Computed values

GaN [P63/mmc] was studied in rev-vdW-DF2, where its calculated minimum direct band gap equals 1.631 eV. As measured, GaN (P63mc) has a band gap of 3.4 eV (bulk).
Within HSE06@PBE, Al1 As3 Ga2 [Imm2, No. 44] ((001)-plane biaxial strain: -1%) is found to have a calculated minimum direct band gap of 1.776 eV.
ZrSiO4 [P321] was studied in revTPSS, where its calculated minimum direct band gap equals 5.035 eV.
Within HSE06 hybrid DFT, brookite TiO2 [Pbca] (+2.4% biaxial strain in the (001) plane, other dimensions held) is found to have a calculated minimum direct band gap of 3.755 eV. Measurements on unstrained TiO2 (brookite, Pbca) find a band gap of 3.0 eV.
Within DFT-LDA, Ga4P2AsSb [Pmm2] (-1% biaxial strain in the (100) plane) is found to have a calculated minimum direct band gap of 0.240 eV.
Within PBEsol+D3(BJ)+SOC, GaS (gallium(II) sulfide) [R-3m, No. 166] is found to have a calculated minimum direct band gap of 1.401 eV. In experiments on GaS (3-layer polytype, R-3m), the band gap is 2.55 eV (film, room-temperature photoluminescence).
Na3LiZn2S4 [Imm2] was studied in DFT (PBE), where its calculated minimum direct band gap equals 1.628 eV.
Within HSE06@PBE, SnSiC2 [P63mc] (-0.8% biaxial strain in the (0001) plane) is found to have a calculated minimum direct band gap of 3.053 eV.
Within DFT (PBE), an ultrathin sheet of Sb2S3 (antimony trisulfide) (in-plane strain: -1%, biaxial) is found to have a calculated minimum direct band gap of 1.444 eV.
Within HSE06@PBE, Nb1 O6 Pb2 Sb1 [Amm2, No. 38] ((001)-plane biaxial strain: -1.2%) is found to have a calculated minimum direct band gap of 0.965 eV.
Br3 Cl3 Cs2 Sn2 [Pmm2, No. 25] ((001)-plane biaxial strain: +2.4%) was studied in DFT (PBEsol), where its calculated minimum direct band gap equals 0.581 eV. As measured, unstrained CsSnCl1.5Br1.5 (alloy, Pm-3m) has a band gap of 2.26 eV (diffuse reflectance).
Within DFT (PBEsol), Hf1 O8 Ti1 Zr2 [P-42m, No. 111] ((001)-plane biaxial strain: -0.75%) is found to have a calculated minimum direct band gap of 3.343 eV.
cubic rubidium calcium bromide was studied in WC, where its calculated minimum direct band gap equals 4.391 eV.
LiH [Fm-3m] (-3% biaxial strain in the (111) plane, other dimensions held) was studied in HSE06@PBE, where its calculated minimum direct band gap equals 3.925 eV.
Within r2SCAN meta-GGA, Br1 Cl2 Cs3 [Immm, No. 71] (-2.4% uniaxial deformation along [100]) is found to have a calculated minimum direct band gap of 5.098 eV.
ordered In0.8Al0.2P [R3m, No. 160] (using the In4AlAs5 cell parameters) was studied in r2SCAN meta-GGA, where its calculated minimum direct band gap equals 0.774 eV. As measured, In0.8Al0.2P (P63mc) has a band gap of 1.8 eV (nanostructure, 300 K, broad cathodoluminescence peak assigned to the shell).
Within HSE06@PBE, InGaAlP3 [P3m1] is found to have a calculated minimum direct band gap of 1.766 eV.
MgTe (magnesium telluride) [F-43m, No. 216] was studied in DFT (PBEsol), where its calculated minimum direct band gap equals 2.455 eV. Experiment gives MgTe (F-43m) a band gap of 3.5 eV (quoted in the Experimental column of Table 1).
Within HSE06@PBE, Li1 Na1 O6 Ta2 [R3, No. 146] (-1.5% uniaxial deformation along [11-20]) is found to have a calculated minimum direct band gap of 5.204 eV.
LiGaO2 (lithium gallate) [P4_12_12, No. 92] was studied in HSE06 hybrid DFT, where its calculated minimum direct band gap equals 5.081 eV. In experiments on LiGaO2 (Pna21), the band gap is 5.6 eV (powder, optical band gap).
2H-AlCuO2 (pressurized to 3 GPa) was studied in GW (G0W0@PBE), where its calculated minimum direct band gap equals 3.473 eV.
Within r2SCAN meta-GGA, Ga2 La1 O6 Y1 [P4/mmm, No. 123] is found to have a calculated minimum direct band gap of 4.053 eV.
Within GW (G0W0@PBE), GaPO4 (gallium phosphate) [I-4, No. 82] is found to have a calculated minimum direct band gap of 7.940 eV. Experiment gives GaPO4 (P3121) a band gap of 7.1 eV.
C1 Ge1 O4 [Cc, No. 9] was studied in PBE0@PBE, where its calculated minimum direct band gap equals 7.334 eV.
ordered Ge0.25Si0.75O2 [C2/m, No. 12] ((100)-plane biaxial strain: +3%) was studied in r2SCAN+D3(BJ), where its calculated minimum direct band gap equals 3.713 eV.
Pb2ZrTiO6 [Fm-3m] was studied in HSE06 hybrid DFT, where its calculated minimum direct band gap equals 3.556 eV.
S2 Se1 Zn3 [P6_3mc, No. 186] was studied in r2SCAN+D3(BJ), where its calculated minimum direct band gap equals 2.188 eV.
cubic perovskite sodium tantalate (pressurized to 16 GPa) was studied in DFT-LDA, where its calculated minimum direct band gap equals 3.013 eV. In experiments on NaTaO3 (orthorhombic, Pnma) at ambient pressure, the band gap is 4.1 eV (direct).
Al3 Ga1 Mg2 O8 [C2/m, No. 12] was studied in PBEsol+D3, where its calculated minimum direct band gap equals 3.695 eV.
ordered Sc0.25In0.75N [Cm, No. 8] ((001)-plane biaxial strain: +1.6%) was studied in DFT (PBEsol), where its calculated minimum direct band gap equals 0.685 eV.
cubic potassium antimonide [Fm-3m, No. 225] (pressurized to 3 GPa) was studied in HSE06@PBE, where its calculated minimum direct band gap equals 2.548 eV. In the lab, K3Sb (cubic, Fm-3m) shows a band gap of 1.4 eV (p-type photocathode).
Within HSE06@PBE, As4 I1 K1 O6 [P6/mmm, No. 191] is found to have a calculated minimum direct band gap of 3.872 eV.